DFT results

In the lab, LiGaO2 (Pna21) shows a refractive index of 1.7578 (single crystal, at 660 nm, middle principal value).
Q: What does r²SCAN with independent particles and G0W0's gap, at long wavelengths give for lithium metagallate (Pna21) (geometry optimized with r2SCAN)?
A: The index of refraction is 1.67 and the double refraction is 0.0100.

Measurements on NaIn(TeO3)2 (Pbca) find a = 8.265, b = 13.568, c = 10.673 Å (298 K, diffraction, on the paper's own axes).
Q: What does RPBE give for NaIn(TeO3)2 (Pbca)?
A: The cell parameter a is 8.666 Å, the b lattice parameter is 14.083 Å and the unit cell dimension c is 10.940 Å.